Calculated properties

When Mg2SSe (R-3m, rhombohedral) is calculated with HSE06+BSE, the refractive index at 589 nm including excitonic effects is 2.646. We ran r2SCAN on Ir3Ga (I4/mcm, tetragonal) and found that its crystal density is 18.78 g/cm3, its mean NN distance is 2.547 Å, its lattice parameter a is 5.259 Å, its c lattice constant is 8.267 Å and its average nearest-neighbor distance at the 8-coordinate Ga site is 2.574 Å. We ran PBEsol on NiB (Pnma, orthorhombic) (remark: without LO-TO splitting) and found that its highest-frequency Γ mode without LO–TO splitting is 785 cm-1. We ran r2SCAN+rVV10 on Hf2WSe4Te2 (P3m1) and found that its Voigt–Reuss–Hill shear modulus is 24.55 GPa, its VRH-averaged elastic modulus E is 59.21 GPa, its elastic tensor component C11 is 106.5 GPa, its elastic tensor component C12 is 18.40 GPa, its elastic tensor component C13 is 11.69 GPa and its elastic tensor component C33 is 39.64 GPa. When Ag3TaTe4 (P-43m) is calculated with PET-OMat-S (machine-learned potential) (remark: without LO-TO splitting), the highest-frequency Γ mode without LO–TO splitting is 192 cm-1. Experimentally, Au5Sn (R32) at ambient pressure has a band gap of 0 eV (a metal, no gap). We ran OFR2 on ζ′-Au5Sn (at 20 GPa) and found that its calculated bandgap energy is 0.00 eV. We ran PBEsol on inverse Heusler Mn2NiGa (F-43m, cubic) (remark: doubtful) and found that its E_form is -0.16 eV/atom. In experiments on Sr (Fm-3m), the volume is 56.32 Å³/atom (diffraction). We ran BLYP on hexagonal close-packed Sr (remark: doubtful: the pseudopotential, basis or grid may have caused an error) and found that its volume is 51.4 Å³ per atom. We ran SevenNet-l3i5+D3(BJ) (machine-learned potential) on BeZnI4 (I222, orthorhombic) and found that its E_form is -0.81 eV/atom. We ran HISS on Mg4IrCu (I422) (at 2.5 GPa) and found that its calculated bandgap energy is 0.00 eV. When Mg3CdTeS3 (R3m, rhombohedral) is calculated with rSCAN, the enthalpy of mixing ΔH_mix from the P-43m end members Mg3CdTe4 and Mg3CdS4 is 42.23 meV per atom. When Mg3Zn2Cu (Cmmm) (on the lattice of Mg3Au2Cu) is calculated with v2-sregTM, the calculated bandgap energy is 0.00 eV. We ran PBEsol on Mo2N (Pmmn, orthorhombic) and found that its near-Fermi-level density of states (DOS, window half-width ≈ 0.2 eV) is 0.377 states/eV per atom, its free-carrier plasma energy averaged over all directions is 4.374 eV and its direction-averaged ρλ is 13.31 10⁻¹⁶ Ω m². When Nb4Se3S (P-6m2) (at 10 GPa) is calculated with v2-sregTM (remark: doubtful: the average over energy may be far from the value at the Fermi level itself, and can even change the other way), the near-Fermi-level density of states (DOS, window half-width ≈ 0.2 eV) is 0.500 states/eV per atom. When LuZnPO (R-3m, rhombohedral) is calculated with PBEsol (remark: doubtful), the total (electronic + ionic) dielectric constant is 18.8. When YMgPd6 (P4/mmm, tetragonal) is calculated with PBEsol+SOC, the near-Fermi-level density of states (DOS, window half-width ≈ 0.2 eV) is 0.939 states/eV per atom.